First-principles data

Within rVV10, IrS<sub>2</sub> in Pnma is found to have a cell parameter a of 20.252 angstrom, a b-axis lattice constant of 3.636 angstrom and a lattice parameter c of 5.736 angstrom. In experiments on IrS2 (Pnma), a = 19.791, b = 3.567, c = 5.624 Å (diffraction, on the paper's own axes).
Tl<sub>6</sub>SeI<sub>4</sub> in P4/mnc was studied in revPBE+D3, where its cell parameter a equals 9.178 angstrom and its lattice parameter c equals 9.722 angstrom. In the lab, Tl6SeI4 (P4/mnc) shows a = 9.178, c = 9.675 Å (diffraction).